First-principles data

When a ZrNiGe₂(100) slab (space group Pmn2₁) (7.8-Å-thick slab) is calculated with RPBE, the vacuum work function is 3.9 eV. When a copper indium oxide(112̄0) slab (space group P3m1) (7.0-Å-thick slab) is calculated with PBE+D3(BJ), the vacuum work function is 4.6 eV. As measured, NbN (phase not stated) has a work function of 3.92 eV. When a δ′-niobium mononitride(101̄0) slab (7.7-Å-thick slab) is calculated with rVV10, the vacuum work function is 3.9 eV. We ran DFT-PBEsol on the (001) surface of C54 TiGe2 (space group Fddd) (6.6 Å film) and found that its vacuum work function is 4.2 eV. We ran DFT-PBEsol on the (11-20) surface of NiAs-type CrTe (space group P63/mmc) (6.2 Å film) and found that its vacuum work function is 4.3 eV. We ran DFT-PBEsol on a PtCu₂(001) slab (space group P2₁/m) (12.8-Å-thick slab) and found that its vacuum work function is 5.3 eV. We ran DFT-PBE on a ZrTiVN₃(112̄0) slab (space group P3m1) (9.1-Å-thick slab) and found that its vacuum work function is 3.0 eV. We ran DFT-PBEsol on the (100) surface of PtNiSi2 (space group Pmn21) (5.2 Å film) and found that its vacuum work function is 4.7 eV. We ran DFT-PBEsol on a MnFeCo₂(110) slab (space group P4mm) (5.1-Å-thick slab) and found that its vacuum work function is 4.7 eV. When a MgMn₂Ir(100) slab (space group Ama2) (4.5-Å-thick slab) is calculated with DFT-PBE (remark: not the ground state), the vacuum work function is 4.0 eV. We ran DFT-r2SCAN on a sheet of TaMo₃Se₅S₃ (remark: doubtful) and found that its vacuum work function is 5.7 eV. In experiments on the (001) surface of Fe (Im-3m), the work function is 4.67 eV ((001) face). When an alpha-iron(001) slab (5.7-Å-thick slab) is calculated with DFT (LDA), the vacuum work function is 4.4 eV. When a CsCl-type NiMn(110) slab (8.1-Å-thick slab) is calculated with WC, the vacuum work function is 4.5 eV. We ran rev-vdW-DF2 on a TiNbP₂(100) slab (space group Imm2) (8.3-Å-thick slab) and found that its vacuum work function is 4.7 eV. When a Pb₂Si(010) slab (space group Imm2) (6.9-Å-thick slab) is calculated with MS2 (remark: doubtful: the cells may differ in a second way, such as a distortion that only some of them made, so their differences needn't come from the stated change), the vacuum work function is 3.9 eV. We ran rVV10 on a sheet of Ti₂PbBiO₆ (space group R3) (layer number N = 1) and found that its vacuum work function is 2.4 eV.